Calculated properties

crystal	symmetry	functional	remark	result	experiment
Cs2OsO2F4	C2/m	SevenNet-0 (machine-learned potential)	-	Voigt–Reuss–Hill shear modulus 6.23 GPa; Young's modulus (Voigt–Reuss–Hill average) 16.72 GPa; isotropic Poisson ratio (VRH) 0.341; longitudinal sound velocity v_l (polycrystalline) 2.221 km s⁻¹; shear sound speed (polycrystalline) 1.090 km s⁻¹; θ_D from the mean sound velocity 134.6 K	-
ZrGe5N8	I-4	PET-MAD-S 1.6 (machine-learned potential)	doubtful: the cell is unstable against strain in DFT	Voigt–Reuss–Hill shear modulus 48.75 GPa; Young's modulus (Voigt–Reuss–Hill average) 134.1 GPa; isotropic Poisson ratio (VRH) 0.376	-
ordered Hf0.75Ti0.25O2	Immm	PBE0	-	Voigt–Reuss–Hill shear modulus 111.0 GPa; Young's modulus (Voigt–Reuss–Hill average) 286.7 GPa; mixing enthalpy with respect to P42/mnm TiO2 and P42/mnm HfO2 22.27 meV/atom; isotropic Poisson ratio (VRH) 0.291; longitudinal sound velocity v_l (polycrystalline) 6.778 km s⁻¹; shear sound speed (polycrystalline) 3.679 km s⁻¹	-
RaSr3S4	Cmmm	PET-MAD-S 1.6 (machine-learned potential)	-	Voigt–Reuss–Hill shear modulus 31.70 GPa; Young's modulus (Voigt–Reuss–Hill average) 79.41 GPa; isotropic Poisson ratio (VRH) 0.252	-
MgNb2C	Cm	HSE06 hybrid DFT	-	Voigt–Reuss–Hill shear modulus 74.45 GPa; Young's modulus (Voigt–Reuss–Hill average) 189.2 GPa; isotropic Poisson ratio (VRH) 0.271; longitudinal sound velocity v_l (polycrystalline) 6.372 km s⁻¹; shear sound speed (polycrystalline) 3.572 km s⁻¹; θ_D from the mean sound velocity 471.6 K	-
ordered In2.5Ga0.5AlNP3	Cm	PET-OMAD-S (machine-learned potential)	-	Voigt–Reuss–Hill shear modulus 36.62 GPa; Young's modulus (Voigt–Reuss–Hill average) 95.44 GPa; max. Γ phonon freq. (computed cell) 561.1 cm^-1; mixing enthalpy with respect to R3m Ga3AlNP3 and R3m In3AlNP3 -22.57 meV/atom; isotropic Poisson ratio (VRH) 0.303; empirical-model Hv 5.530 GPa	-
Sr4Ir2CdIn3	Cm	MACE-MPA-0 (machine-learned potential)	-	Voigt–Reuss–Hill shear modulus 15.04 GPa; Young's modulus (Voigt–Reuss–Hill average) 39.63 GPa; max. Γ phonon freq. (computed cell) 142.4 cm^-1; mixing enthalpy with respect to C2/m Sr2IrCd2 and C2/m Sr2IrIn2 9.914 meV/atom; isotropic Poisson ratio (VRH) 0.318; longitudinal sound velocity v_l (polycrystalline) 2.891 km s⁻¹	-
ordered Zn0.5Cd0.5S0.25Se0.25Te0.5	Amm2	SevenNet-l3i5 (machine-learned potential)	-	Voigt–Reuss–Hill shear modulus 16.70 GPa; Young's modulus (Voigt–Reuss–Hill average) 44.75 GPa; max. Γ phonon freq. (computed cell) 240.2 cm^-1; mixing enthalpy with respect to Amm2 Cd4SSeTe2 and Amm2 Zn4SSeTe2 11.54 meV/atom; isotropic Poisson ratio (VRH) 0.339; longitudinal sound velocity v_l (polycrystalline) 3.623 km s⁻¹	-
stishovite (SiO2)	P42/mnm	MACE-MPA-0 (machine-learned potential)	-	Voigt–Reuss–Hill shear modulus 202.3 GPa; Young's modulus (Voigt–Reuss–Hill average) 489.5 GPa; elastic stiffness constant C11 410.3 GPa; elastic stiffness constant C12 165.8 GPa; elastic stiffness constant C13 193.1 GPa; elastic stiffness constant C33 682.5 GPa	shear modulus = 220 GPa (stishovite), Young's modulus = 531 GPa (ultrasonic sound velocities), C11 = 453 GPa (stishovite (rutile structure), 298 K), C12 = 211 GPa (stishovite (rutile structure), 298 K), C13 = 203 GPa (stishovite (rutile structure), 298 K), C33 = 762 GPa (single crystal, Brillouin scattering)
ordered In0.5Al0.5P0.5As0.5	P2221	r2SCAN meta-GGA	-	Voigt–Reuss–Hill shear modulus 38.91 GPa; Young's modulus (Voigt–Reuss–Hill average) 99.08 GPa; isotropic Poisson ratio (VRH) 0.273; empirical-model Hv 5.876 GPa; longitudinal sound velocity v_l (polycrystalline) 5.412 km s⁻¹; shear sound speed (polycrystalline) 3.023 km s⁻¹	-
SbTeSe	C2/m	PET-OMAD-S (machine-learned potential)	-	Voigt–Reuss–Hill shear modulus 12.77 GPa; Young's modulus (Voigt–Reuss–Hill average) 33.50 GPa; isotropic Poisson ratio (VRH) 0.312; longitudinal sound velocity v_l (polycrystalline) 2.698 km s⁻¹; shear sound speed (polycrystalline) 1.410 km s⁻¹; θ_D from the mean sound velocity 154.1 K	-
AlGa4NP4	Cm	PET-MAD-S 1.6 (machine-learned potential)	-	Voigt–Reuss–Hill shear modulus 57.89 GPa; Young's modulus (Voigt–Reuss–Hill average) 143.2 GPa; max. Γ phonon freq. (computed cell) 637.4 cm^-1; mixing enthalpy with respect to Imm2 Ga5NP4 and Imm2 Al5NP4 -12.57 meV/atom; isotropic Poisson ratio (VRH) 0.237; empirical-model Hv 8.741 GPa	-
Hf3WC4	C2/m	PET-OMAD-S (machine-learned potential)	-	Voigt–Reuss–Hill shear modulus 170.1 GPa; Young's modulus (Voigt–Reuss–Hill average) 418.8 GPa; isotropic Poisson ratio (VRH) 0.231; longitudinal sound velocity v_l (polycrystalline) 5.952 km s⁻¹; shear sound speed (polycrystalline) 3.519 km s⁻¹; θ_D from the mean sound velocity 512.7 K	-
Cs2AgAs	Cmcm	HSE06 hybrid DFT	-	Voigt–Reuss–Hill shear modulus 6.18 GPa; isotropic Poisson ratio (VRH) 0.290; longitudinal sound velocity v_l (polycrystalline) 2.058 km s⁻¹; shear sound speed (polycrystalline) 1.119 km s⁻¹; θ_D from the mean sound velocity 110.8 K	-
perovskite gadolinium scandate	-	SevenNet-l3i5+D3(BJ) (machine-learned potential)	-	Voigt–Reuss–Hill shear modulus 75.36 GPa; Young's modulus (Voigt–Reuss–Hill average) 196.1 GPa; isotropic Poisson ratio (VRH) 0.301; longitudinal sound velocity v_l (polycrystalline) 6.314 km s⁻¹; shear sound speed (polycrystalline) 3.369 km s⁻¹; θ_D from the mean sound velocity 482.6 K	longitudinal speed of sound = 6.57 km/s (averaged as for a polycrystal, from the elastic constants), transverse speed of sound = 3.55 km/s (averaged as for a polycrystal, from the elastic constants)
AgSeF5	Cc	PET-MAD-S 1.6 (machine-learned potential)	doubtful: it relaxed to a cell whose proportions differ from the given one's by over 8%	Voigt–Reuss–Hill shear modulus 8.71 GPa; Young's modulus (Voigt–Reuss–Hill average) 23.46 GPa; isotropic Poisson ratio (VRH) 0.346	-
Sr3Cu2In4	C2/m	PET-MAD-S 1.6 (machine-learned potential)	-	Voigt–Reuss–Hill shear modulus 24.06 GPa; Young's modulus (Voigt–Reuss–Hill average) 59.85 GPa; isotropic Poisson ratio (VRH) 0.244; longitudinal sound velocity v_l (polycrystalline) 3.507 km s⁻¹; shear sound speed (polycrystalline) 2.041 km s⁻¹; θ_D from the mean sound velocity 224.3 K	-
ScTiNi2	P4/mmm	MACE-MPA-0 (machine-learned potential)	-	Voigt–Reuss–Hill shear modulus 36.66 GPa; Young's modulus (Voigt–Reuss–Hill average) 99.50 GPa; elastic stiffness constant C11 175.9 GPa; elastic stiffness constant C12 102.4 GPa; elastic stiffness constant C13 89.80 GPa; elastic stiffness constant C33 139.4 GPa	-
CsGaBiH	P3m1	MACE-MPA-0 (machine-learned potential)	-	Voigt–Reuss–Hill shear modulus 11.65 GPa; Young's modulus (Voigt–Reuss–Hill average) 30.02 GPa; elastic stiffness constant C11 46.67 GPa; elastic stiffness constant C12 18.19 GPa; elastic stiffness constant C13 15.61 GPa; elastic stiffness constant C33 28.39 GPa	-
TiTaNb3	C2/m	MACE-MPA-0 (machine-learned potential)	-	Voigt–Reuss–Hill shear modulus 24.71 GPa; Young's modulus (Voigt–Reuss–Hill average) 70.31 GPa; isotropic Poisson ratio (VRH) 0.423; longitudinal sound velocity v_l (polycrystalline) 4.451 km s⁻¹; shear sound speed (polycrystalline) 1.627 km s⁻¹; θ_D from the mean sound velocity 209.6 K	-
Y2S2Te	Immm	r2SCAN meta-GGA	-	Voigt–Reuss–Hill shear modulus 24.93 GPa; Young's modulus (Voigt–Reuss–Hill average) 64.31 GPa; isotropic Poisson ratio (VRH) 0.290; longitudinal sound velocity v_l (polycrystalline) 4.559 km s⁻¹; shear sound speed (polycrystalline) 2.479 km s⁻¹; θ_D from the mean sound velocity 264.2 K	-
TaIrGe	Pnma	PET-OMat-S (machine-learned potential)	-	Voigt–Reuss–Hill shear modulus 73.97 GPa; Young's modulus (Voigt–Reuss–Hill average) 200.3 GPa; max. Γ phonon freq. (computed cell) 280.1 cm^-1; isotropic Poisson ratio (VRH) 0.354; longitudinal sound velocity v_l (polycrystalline) 4.574 km s⁻¹; shear sound speed (polycrystalline) 2.175 km s⁻¹	-
ordered Hf0.75Zr0.25Re2	P3m1	PET-MAD-S 1.6 (machine-learned potential)	-	Voigt–Reuss–Hill shear modulus 50.90 GPa; Young's modulus (Voigt–Reuss–Hill average) 138.8 GPa; max. Γ phonon freq. (computed cell) 227.8 cm^-1; mixing enthalpy with respect to P63/mmc HfRe2 and P63/mmc ZrRe2 1.390 meV/atom; isotropic Poisson ratio (VRH) 0.363; longitudinal sound velocity v_l (polycrystalline) 3.724 km s⁻¹	-
Sr6TeS4Se	C2/m	MACE-MPA-0 (machine-learned potential)	-	Voigt–Reuss–Hill shear modulus 27.94 GPa; Young's modulus (Voigt–Reuss–Hill average) 68.53 GPa; max. Γ phonon freq. (computed cell) 200.8 cm^-1; mixing enthalpy with respect to C2/m Sr6S5Se and C2/m Sr6Te5Se 26.28 meV/atom; isotropic Poisson ratio (VRH) 0.226; longitudinal sound velocity v_l (polycrystalline) 4.467 km s⁻¹	-
CsPdO6I	P312	DFT (PBEsol)	-	Voigt–Reuss–Hill shear modulus 23.08 GPa; Young's modulus (Voigt–Reuss–Hill average) 60.48 GPa; elastic stiffness constant C11 140.0 GPa; elastic stiffness constant C12 66.77 GPa; elastic stiffness constant C13 19.42 GPa	-
ordered In0.1Ga0.7Al0.2As0.2Sb0.8	Pm	PET-OMat-S+D3(BJ) (machine-learned potential)	-	Voigt–Reuss–Hill shear modulus 27.60 GPa; Young's modulus (Voigt–Reuss–Hill average) 70.14 GPa; max. Γ phonon freq. (computed cell) 357.4 cm^-1; mixing enthalpy with respect to R3m In4AlAsSb4 and R3m Ga4AlAsSb4 8.660 meV/atom; isotropic Poisson ratio (VRH) 0.271; empirical-model Hv 4.167 GPa	-
ordered Sc0.4In0.4Ga0.2N	Immm	DFT (PBEsol)	-	Voigt–Reuss–Hill shear modulus 116.4 GPa; Young's modulus (Voigt–Reuss–Hill average) 291.7 GPa; isotropic Poisson ratio (VRH) 0.253; longitudinal sound velocity v_l (polycrystalline) 7.260 km s⁻¹; shear sound speed (polycrystalline) 4.177 km s⁻¹	-
Y3IrO7	C2221	SevenNet-l3i5 (machine-learned potential)	not the ground state	Voigt–Reuss–Hill shear modulus 61.28 GPa; Young's modulus (Voigt–Reuss–Hill average) 160.6 GPa; isotropic Poisson ratio (VRH) 0.310; longitudinal sound velocity v_l (polycrystalline) 5.875 km s⁻¹; shear sound speed (polycrystalline) 3.084 km s⁻¹; θ_D from the mean sound velocity 432.6 K	-
Ag2In4AsPTe4	C222	DFT (PBEsol)	doubtful: it relaxed to a cell whose proportions differ from the given one's by over 8%	Voigt–Reuss–Hill shear modulus 17.35 GPa; Young's modulus (Voigt–Reuss–Hill average) 46.59 GPa; max. Γ phonon freq. (computed cell) 288.5 cm^-1; mixing enthalpy with respect to I-4m2 AgIn2AsTe2 and I-4m2 AgIn2PTe2 -0.056 meV/atom; isotropic Poisson ratio (VRH) 0.343; longitudinal sound velocity v_l (polycrystalline) 3.537 km s⁻¹	-
HfNi2Te3	C2/m	PET-OMat-S (machine-learned potential)	-	Voigt–Reuss–Hill shear modulus 21.23 GPa; Young's modulus (Voigt–Reuss–Hill average) 55.34 GPa; isotropic Poisson ratio (VRH) 0.303; longitudinal sound velocity v_l (polycrystalline) 3.053 km s⁻¹; shear sound speed (polycrystalline) 1.623 km s⁻¹; θ_D from the mean sound velocity 189.0 K	-
Ba2AuO2Cl	R-3m	HISS	-	Voigt–Reuss–Hill shear modulus 15.80 GPa; Young's modulus (Voigt–Reuss–Hill average) 42.66 GPa; elastic stiffness constant C11 75.50 GPa; elastic stiffness constant C12 41.19 GPa; elastic stiffness constant C13 31.59 GPa; elastic stiffness constant C33 68.36 GPa	-
Ga5NPAs3	Cm	PET-OMat-S+D3(BJ) (machine-learned potential)	-	Voigt–Reuss–Hill shear modulus 49.51 GPa; Young's modulus (Voigt–Reuss–Hill average) 123.1 GPa; isotropic Poisson ratio (VRH) 0.243; empirical-model Hv 7.476 GPa; longitudinal sound velocity v_l (polycrystalline) 5.276 km s⁻¹; shear sound speed (polycrystalline) 3.073 km s⁻¹	-